Computed values

Task: estimate the PBEsol result for 2H-CuAlO₂.
Answer: volume 10 Å³/atom
As measured, CuAlO2 (P63/mmc) has a volume of 9.99 Å³/atom (diffraction).

Q: What does r2SCAN give for LiCaGa (No. 187)?
A: The volume is 23 Å³/atom.

Q: What does PET-OMat-S+D3(BJ) (machine-learned potential) give for ScInO₃ (No. 194)?
A: The volume is 13 Å³/atom.

Q: What does PET-OMat-S (machine-learned potential) give for InB₃N₄ (No. 215)?
A: The volume is 8 Å³/atom.

Task: estimate the rev-vdW-DF2 result for Cd₃H₄O₅ (No. 164).
Answer: volume 11 Å³/atom

Task: estimate the MACE-MPA-0 (machine-learned potential) result for LaRu₃Si₂ (No. 191).
Answer: volume 17 Å³/atom
As measured, LaRu3Si2 (P63/m) has a volume of 16.55 Å³/atom (diffraction).

Task: estimate the PBEsol result for hexagonal WO₃ (No. 191).
Answer: volume 15 Å³/atom
In the lab, it shows a volume of 14.99 Å³/atom (diffraction).

Q: What does PBEsol give for NiCd₄ (No. 229) (remark: doubtful)?
A: The volume is 21 Å³/atom.